Simulation summary

Sn4B2O11 (space group P2) was studied in HSE06, where its computed band gap equals 2.78 eV.
Mg$_3$Mn$_2$(CN$_2$)$_5$ (space group C2/m, No. 12) was studied in r²SCAN+rVV10, where its crystallographic density D$_x$ equals 2.91 g/cc, its energy relative to competing phases equals 4 meV atom⁻¹ and its E$_{coh}$ equals 5.55 eV atom⁻¹.
Within HSE06, as a correction to r²SCAN+rVV10, the (100) surface plane of KNaBi$_2$Ti$_2$O$_8$ (space group P2$_1$, No. 4) (against: CdTe) is found to have an ionisation energy calculated with HSE06 of 4.83 eV and a HSE06 electron affinity of 0.91 eV.
strontium nickelate (SrNiO$_3$) (space group P6$_3$22, No. 182) was studied in r²SCAN+U, where its bulk elastic modulus equals 110 GPa.
Experimentally, BiNbO4 (Pnna) has a band gap of 3.08 eV (powder, diffuse reflectance). Within HSE06, BiNbO4 (space group Pnna) is found to have a computed band gap of 4.35 eV.
In the lab, GeO2 (amorphous, vitreous) shows a shear modulus of 18.1 GPa (298 K) and a Young's modulus of 45 GPa (77 K). Within r²SCAN+rVV10, germania (GeO$_2$) (space group Pbca, No. 61) is found to have an elastic shear modulus of 132 GPa and an elastic modulus (E) of 333 GPa.
A neutral N vacancy in Ni$_7$Pt$_4$Zn$_2$In$_3$N$_2$ (space group P4/mmm, No. 123) (nitrogen chemical potential at its upper limit) was studied in r²SCAN, where its formation enthalpy equals 0.38 eV.
The (010) surface of Ni8P (space group Cmmm) was studied in RPBE (remark: relaxed again to a volume 11% larger than its try's), where its DFT-RPBE adsorption energy E$_{ads}$ of N equals -0.41 eV.
Within r²SCAN, LiZn$_2$Al$_2$AsS$_4$ (space group C2, No. 5) is found to have a crystallographic density D$_x$ of 3.23 g/cc, an energy relative to competing phases of 11 meV atom⁻¹ and an E$_{coh}$ of 3.74 eV atom⁻¹.
HfGeTe (space group P4/nmm, No. 129) was studied in r²SCAN+rVV10, where its elastic shear modulus equals 65 GPa and its elastic modulus (E) equals 161 GPa.
Ni$_3$InSn$_4$Sb (space group P$\bar{3}$m1, No. 164) was studied in r²SCAN, where its heat of formation equals -0.14 eV atom⁻¹.
Ti$_2$Re$_2$Rh$_2$AlSi$_2$ (space group I4/mmm, No. 139) was studied in r²SCAN, where its crystallographic density D$_x$ equals 10.03 g/cc, its energy relative to competing phases equals 81 meV atom⁻¹, its E$_{coh}$ equals 6.15 eV atom⁻¹ and its electronic DOS g(E$_F$) equals 0.34 per eV per atom.
ZrMoO$_5$ (space group C2/c, No. 15) was studied in r²SCAN, where its heat of formation equals -2.71 eV atom⁻¹.
Within r²SCAN, the (010) surface plane of Cu$_3$MoAsSe$_3$ (space group Pma2, No. 28) is found to have a surface energy of 0.68 J/m2.
Within HSE06, LiLa$_2$CoO$_6$ (space group P2$_1$/c, No. 14) is found to have a computed E$_g$ (direct) of 1.81 eV.
Within r²SCAN+D4, Th$_2$N$_3$H$_2$ (space group R$\bar{3}$m, No. 166) is found to have a volume per atom of 14.1 Å³/atom.
Within r²SCAN, Li$_2$LuSiN$_3$ (space group C2/m, No. 12) is found to have an electronic dielectric permittivity ε$_{el}$ (r2SCAN meta-GGA) of 4.92.
GdCu$_{18}$In$_9$Ga$_8$O$_{36}$ (space group P3m1, No. 156) was studied in r²SCAN, where its bulk elastic modulus equals 142 GPa.
PdAlTe$_2$ (space group R$\bar{3}$m, No. 166) was studied in r²SCAN+rVV10, where its heat of formation equals -0.39 eV atom⁻¹.
Within r²SCAN, Au2InGe3As (space group Pmma) (remark: with spin-orbit coupling) is found to have an energy relative to competing phases of 102 meV atom⁻¹.
Sc$_2$ZrRe$_5$ (space group R$\bar{3}$m, No. 166) was studied in r²SCAN, where its heat of formation equals -0.33 eV atom⁻¹.
Within r²SCAN+rVV10, AgMgBeAlTe$_4$ (space group Pc, No. 7) is found to have a volume per atom of 28.8 Å³/atom.
The (10$\bar{1}$3) surface plane of Ti$_9$S$_{28}$ (space group P321, No. 150) was studied in r²SCAN+rVV10, where its work function equals 5.53 eV.
The (110) surface plane of Nb$_5$Sn$_4$ (space group I4/m, No. 87) (slab: large) was studied in RPBE (remark: relaxed again to a volume 9% larger than its try's), where its DFT-RPBE adsorption energy E$_{ads}$ of H equals -0.25 eV, its adsorption energy of OH calculated with the RPBE functional equals -0.62 eV and its E$_{ads}$(H) − E$_{ads}$(OH) (RPBE) equals 0.37 eV.
Within r²SCAN+rVV10, Ba$_2$Bi$_2$O$_7$ (space group R$\bar{3}$m, No. 166) is found to have an unsigned degree of spin polarisation at E$_F$ of 28 %.
Within r²SCAN, Ga$_2$VO$_4$(AsO$_4$) (space group Amm2, No. 38) is found to have a total magnetic moment per atom of 0.00 μB per atom.
Y2O (space group P-3m1) (no spin) was studied in r²SCAN, where its computed band gap equals 0.00 eV.
NaSiTe$_2$ (space group P$\bar{1}$, No. 2) was studied in r²SCAN+rVV10, where its equilibrium crystal shape (ECS) elongation equals 1.07, its Wulff shape flatness equals 1.52, its fraction of the Wulff shape covered by the predominant {hkl} family equals 26 %, its area-averaged γ of the equilibrium crystal shape (ECS) equals 0.32 J/m2, its 5 nm particle formation energy equals -0.443 eV atom⁻¹ and its degree of sphericity of the equilibrium crystal habit equals 0.86.
Within r²SCAN+rVV10, BaAgC$_8$ (space group P6mm, No. 183) is found to have a total magnetic moment per atom of 0.00 μB per atom.
The (010) surface plane of Sc$_2$SiSb (space group Cmcm, No. 63) was studied in r²SCAN, where its work function equals 4.54 eV.
PdCu$_6$Au$_6$Zn$_3$ (space group P4/mmm, No. 123) was studied in r²SCAN, where its crystallographic density D$_x$ equals 13.52 g/cc, its E$_{coh}$ equals 3.41 eV atom⁻¹ and its electronic DOS g(E$_F$) equals 0.30 per eV per atom.
A neutral Ni vacancy in PbNi$_{37}$O$_{38}$ (space group R$\bar{3}$, No. 148) (nickel chemical potential at its upper limit) was studied in r²SCAN+U, where its formation enthalpy equals 0.74 eV.